Simulation summary

rubidium hexafluorobismuthate (Fm3̄m, cubic) | HSE06 | computed minimum direct energy gap 5.92 eV | theoretical density 3.04 g/cm3 | E_compound − E_competing phases -159 meV per atom
lead metastannate (Imma, orthorhombic) | HSE06 | computed minimum direct energy gap 3.80 eV; vs measured: PbSnO3 (Fd-3m): band gap = 2.8 eV (powder, UV-vis diffuse reflectance)
F₆FeKPd (P4mm, tetragonal) | HSE06 | computed minimum direct energy gap 1.70 eV | theoretical density 3.73 g/cm3
As₂KMgTl (I4̄m2, tetragonal) | HSEsol | computed minimum direct energy gap 0.15 eV | theoretical density 5.09 g/cm3